At the DFT-HSE06 level, double perovskite Ba2ScNbO6 (Fm-3m) shows a theoretical VBM–CBM gap of 4.30 eV. According to DFT-HSE06, Nb<sub>2</sub>Si<sub>2</sub>Zr (P4/mbm, tetragonal) has a theoretical VBM–CBM gap of 0.00 eV. According to DFT-HSE06, ordered Ga<sub>0.4</sub>Al<sub>0.6</sub>N (R3m, rhombohedral) (under biaxial strain of -3.6% in the (0001) plane) has a theoretical VBM–CBM gap of 4.04 eV. Experimentally, Ga0.4Al0.6N (alloy, wurtzite, P63mc) has a band gap of 4.72 eV (film, 295 K, optical transmission). According to r2SCAN50, Al<sub>3</sub>As<sub>2</sub>GaP<sub>2</sub> (Pmm2, orthorhombic) (at a pressure of 6 GPa) has a theoretical VBM–CBM gap of 4.05 eV. At the HISS+SOC level, FeV<sub>2</sub> (P-3m1, trigonal) shows a theoretical VBM–CBM gap of 0.00 eV. At the DFT-r2SCAN level, Al<sub>4</sub>Ba<sub>2</sub>Ga<sub>3</sub>InSr<sub>2</sub> (I4mm, tetragonal) (strained +1.5% in shear between [110] and [001]) shows a theoretical VBM–CBM gap of 0.00 eV. At the DFT-r2SCAN level, AlAu<sub>2</sub>Ta (P6<sub>3</sub>/mmc, hexagonal) shows a theoretical VBM–CBM gap of 0.00 eV. According to DFT-PBEsol, BaSr2Mg2O5 (C2/m) has a theoretical VBM–CBM gap of 3.09 eV. According to DD-RSH-CAM, ordered Mg<sub>0.5</sub>Zn<sub>0.5</sub>O (P4/nmm, tetragonal) ((001)-plane biaxial strain: -3%, cell clamped out of plane) has a theoretical VBM–CBM gap of 5.78 eV. Measurements on Mg0.5Zn0.5O (alloy) find a band gap of 4.5 eV (film). At the DFT-r2SCAN level, Pd<sub>4</sub>SrZn (Cmmm, orthorhombic) shows a theoretical VBM–CBM gap of 0.00 eV. According to DFT-HSE06, ordered CaSe<sub>0.8</sub>Te<sub>0.2</sub> (I4/m, tetragonal) has a theoretical VBM–CBM gap of 2.82 eV. At the HSE12s level, Au<sub>2</sub>CdLa (Fm-3m, cubic) shows a theoretical VBM–CBM gap of 0.00 eV. At the WC+SOC level, TiIrRhPt (Pmmm) shows a theoretical VBM–CBM gap of 0.00 eV. At the optB88-vdW level, ordered Sn<sub>0.4375</sub>Ge<sub>0.375</sub>Si<sub>0.1875</sub> (Pm, monoclinic) shows a theoretical VBM–CBM gap of 0.00 eV. According to DFT-HSE06, Ag<sub>2</sub>AsNi<sub>2</sub>P (P4mm, tetragonal) has a theoretical VBM–CBM gap of 0.00 eV. At the DFT-r2SCAN level, Cd<sub>2</sub>Pb<sub>4</sub>SnTe<sub>7</sub> (R3m, rhombohedral) shows a theoretical VBM–CBM gap of 0.28 eV. According to r2SCAN0, AlAu<sub>2</sub>F<sub>6</sub>Na (R-3, rhombohedral) has a theoretical VBM–CBM gap of 3.46 eV. According to DFT-HSE06, ordered BaSn<sub>0.5</sub>Ge<sub>0.5</sub> (Amm2, orthorhombic) has a theoretical VBM–CBM gap of 0.00 eV. According to DFT-HSE06, ordered Hg<sub>0.2</sub>Zn<sub>0.8</sub>Te (I-4m2, tetragonal) (strained +3.6% in shear between [100] and [001]) has a theoretical VBM–CBM gap of 1.48 eV. At the GW (G0W0 from PBEsol) level, LiZnN (F-43m) (+1% uniaxial strain along [111]) shows a theoretical VBM–CBM gap of 1.44 eV. In the lab, unstrained LiZnN (F-43m) shows a band gap of 1.98 eV (photoacoustic spectroscopy). At the DFT-PBEsol level, Fe<sub>5</sub>Zr (F-43m, cubic) (at a pressure of 5 GPa) shows a theoretical VBM–CBM gap of 0.00 eV. At the DSH level, Mg2CdHg4S7 (R3m) (+1.5% biaxial strain in the (0001) plane, other dimensions held) shows a theoretical VBM–CBM gap of 1.37 eV. According to HISS, H<sub>2</sub>HfS (R3m, rhombohedral) (constrained to the HfSeH<sub>2</sub> lattice) has a theoretical VBM–CBM gap of 1.58 eV. At the optB86b-vdW level, AgInMg<sub>2</sub>Se<sub>4</sub> (I-42m, tetragonal) ((100)-plane biaxial strain: +1.5%, cell clamped out of plane) shows a theoretical VBM–CBM gap of 1.05 eV. According to DFT-r2SCAN, F<sub>6</sub>Li<sub>2</sub>Ti (P-31m, trigonal) (constrained to the Li<sub>2</sub>HfF<sub>6</sub> lattice) has a theoretical VBM–CBM gap of 5.15 eV. According to AM05, CuAu-ordered InGaP2 (P-4m2) (1 + 1 superlattice) has a theoretical VBM–CBM gap of 0.90 eV. In the lab, InGaP2 (phase not stated) shows a band gap of 1.83 eV (p-type layer in tandem cell). According to HSE12, antiperovskite OSnSr<sub>3</sub> has a theoretical VBM–CBM gap of 0.38 eV. According to vdW-DF2, GaO<sub>4</sub>Ta (Cmmm, orthorhombic) (uniaxial [010] strain of +2%) has a theoretical VBM–CBM gap of 1.89 eV. Measurements on unstrained GaO4Ta (P2/c) find a band gap of 4.61 eV (powder, diffuse reflectance). At the DFT-HSE06 level, ordered HgSe<sub>0.5</sub>S<sub>0.5</sub> (C2/m, monoclinic) (constrained to the Pb<sub>2</sub>SeS lattice) shows a theoretical VBM–CBM gap of 0.49 eV. According to DFT-HSE06, famatinite Cu3SbS4 (I-42m) (+1% uniaxial strain along [100]) (remark: doubtful) has a theoretical VBM–CBM gap of 0.81 eV. Measurements on unstrained Cu3SbS4 (famatinite, I-42m) find a band gap of 0.74 eV (298 K). At the HSE06+D3 level, Br<sub>2</sub>GaI (P-1, triclinic) (at a pressure of 4 GPa) shows a theoretical VBM–CBM gap of 3.41 eV. At the PBE0 level, tetradymite-type Bi<sub>2</sub>SeTe<sub>2</sub> (uniaxial [1-100] strain of +3%) shows a theoretical VBM–CBM gap of 1.00 eV. Measurements on unstrained Bi2SeTe2 (kawazulite, rhombohedral tetradymite-type, R-3m) find a band gap of 0.3 eV (single crystal, 295 K, infrared reflectance with Kramers-Kronig analysis).